Within DFT-PBEsol, B5PAs2Sb2 (space group Imm2) (remark: doubtful: the gap is so narrow that the bands may be inverted) is found to have a harmonic average of the effective mass of holes over crystal directions of 0.233 m₀.
Within WC, CsH (space group Pm-3m) is found to have a harmonic average of the effective mass of holes over crystal directions of 0.407 m₀.
vanadium(II) sulfide (VS) (space group Pnma, no. 62) (+1.6% [100] uniaxial strain, lateral dimensions fixed) was studied in DFT (r2SCAN), where its calculated band gap equals 0.00 eV.
Within PBEsol+DMFT, Sr2RhPtSi2 (space group P-4m2, no. 115) is found to have a largest long-lived d-shell local moment in the paramagnetic state of 0.051 μB, a max. instantaneous d moment of 1.146 μB and a ratio of the quasiparticle effective mass to the band mass of 1.015.
Na2LiFeH6 (space group P-3m1, no. 164) (↑↑ spin arrangement) was studied in DFT-PBEsol, where its lattice parameter a equals 5.057 Å, its c equals 4.819 Å, its mass per unit volume equals 1.786 g cm⁻³ and its mean nearest-neighbor separation equals 1.783 Å.
Within PBEsol+DMFT, cubic perovskite BaNbO3 (space group Pm-3m) is found to have a largest long-lived d-shell local moment in the paramagnetic state of 0.183 μB, a max. instantaneous d moment of 1.487 μB and a ratio of the quasiparticle effective mass to the band mass of 1.236.
YBa2Ag3O6 (space group P4/mmm) (at 16 GPa) was studied in hybrid DFT (HSE06), where its calculated band gap equals 0.00 eV.
Within SevenNet-l3i5 (machine-learned potential), Fe5PbAl4 (space group P4/mmm, no. 123) is found to have a C11 of 246.6 GPa, a C12 of 121.4 GPa, a C13 of 124.0 GPa, a C33 of 234.9 GPa and a C44 of -31.59 GPa.
Within PET-OMat-S (machine-learned potential), Ta4Ru5 (space group I4/mmm) is found to have a K0 of 234 GPa.
Within hybrid DFT (HSE06), TiAl2 (space group Cmmm, no. 65) (+0.75% (100) biaxial strain) is found to have a V/N of 15.8 Å³ per atom. When unstrained TiAl2 (Cmmm) is measured, the volume is 16.09 Å³/atom (diffraction).
ordered Ca2AsBr0.5I0.5 (space group R-3m, no. 166) was studied in DFT-PBEsol, where its ΘD (elastic) equals 255.5 K.
Within AM05, ordered Ge0.5Si0.5O2 (space group P-42_1m, no. 113) (+0.8% (001) biaxial strain) is found to have an average electron effective mass of 0.36 m₀.